Simulation summary

* tetragonal Ga$_{2}$IrSc$_{5}$ (space group #139): optB88-vdW theoretical bandgap energy 0.00 eV
* orthorhombic Zn$_{2}$BaSi (space group #59): DFT (PBEsol) theoretical bandgap energy 0.00 eV
* Ba3ZnAs2O (space group P4/mmm): B1WC theoretical bandgap energy 1.18 eV
* monoclinic C$_{7}$H$_{8}$S (space group #4), 6 GPa: HSE06+D3 theoretical bandgap energy 4.42 eV
* rhombohedral PbSi$_{7}$C$_{3}$Ge$_{5}$ (space group #160), 12 GPa: BLYP theoretical bandgap energy 0.00 eV
* monoclinic SnMgP$_{2}$O$_{8}$ (space group #12), biaxial ε$_{∥}$ = -0.5%, (010) plane: B3PW91 theoretical bandgap energy 5.17 eV
* BeZnSeTe (space group Pmm2), -3% biaxial strain in the (010) plane: DD-r²SCANH+SOC theoretical bandgap energy 2.16 eV
* rhombohedral Zn$_{4}$HgS$_{2}$Te$_{3}$ (space group #160), biaxial ε$_{∥}$ = +0.5%, (0001) plane: DFT (PBEsol) theoretical bandgap energy 0.00 eV
* monoclinic Y2O3 (space group C2/m), +3% biaxial strain in the (010) plane: MS-B86bl theoretical bandgap energy 4.25 eV; vs measured: unstrained Y2O3 (cubic bixbyite, Ia-3): optical gap = 5.71 eV (powder, diffuse reflectance)
* hexagonal Au$_{2}$Sr (space group #191): HSE12s theoretical bandgap energy 0.00 eV
* orthorhombic AlZn$_{2}$NaSe$_{4}$ (space group #42): DFT-LDA theoretical bandgap energy 1.41 eV
* orthorhombic Ag$_{2}$Se$_{3}$ (space group #43): HSEsol theoretical bandgap energy 0.44 eV
* rhombohedral InPdPt$_{2}$Mg$_{4}$ (space group #166): HSE06 hybrid DFT theoretical bandgap energy 0.00 eV
* tetragonal CuCoO$_{4}$ (space group #109), 8 GPa: HSE06 hybrid DFT theoretical bandgap energy 0.00 eV
* monoclinic Ta$_{2}$ScLuO$_{8}$ (space group #3), biaxial ε$_{∥}$ = -0.75%, (100) plane: r2SCAN meta-GGA theoretical bandgap energy 4.63 eV
* cubic Co$_{4}$IrTi (space group #216), uniaxial strain ε = +2.4% along [001]: vdW-DF theoretical bandgap energy 0.00 eV